Task: estimate the PBEsol result for NaK2Cl3 [I4/mmm, #139] (remark: without LO-TO splitting).
Answer: maximum zone-center phonon frequency (no LO-TO splitting) 184 cm⁻¹

Task: estimate the r2SCAN-L result for AlTaPt2 [Pmm2, #25].
Answer: formation energy -0.67 eV per atom

Task: estimate the PBEsol result for MgCo2In [Fm-3m].
Answer: lowest zone-centre optic mode frequency (negative when imaginary) 178.5 cm⁻¹

Task: estimate the rVV10 result for TiSnS2Se2 [P1, #1] (remark: doubtful: it relaxed to a cell whose proportions differ from the given one's by over 8%).
Answer: volume 23.6 Å³ per atom

Task: estimate the r2SCAN+SOC result for K2SeI4 [I4/mmm] (+1.12% shear strain between [001] and [110]).
Answer: E(ε) − E(0) 0.061 meV atom⁻¹ and shear stress 0.040 GPa

Q: What does HSE06 give for Sr2SiGeO6 [Fm-3m]?
A: The calculated energy band gap is 3.14 eV.

Task: estimate the r2SCAN result for distrontium cuprate [Immm, #71].
Answer: lattice parameter a 3.510 Å, unit cell dimension b 3.929 Å, lattice parameter c 12.59 Å, calculated density 5.486 g/cc, average nearest-neighbour interatomic distance 2.133 Å and average distance from Cu to its 4 nearest neighbors 1.952 Å
In experiments on it, a = 12.709, b = 3.914, c = 3.499 Å (orthorhombic, linear Cu-O chains, powder X-ray diffraction, on the paper's own axes).

Q: What does PET-MAD-S 1.6 (machine-learned potential) give for V4AuCuC2 [P-6m2, #187] (remark: without LO-TO splitting)?
A: The maximum zone-center phonon frequency (no LO-TO splitting) is 717 cm⁻¹.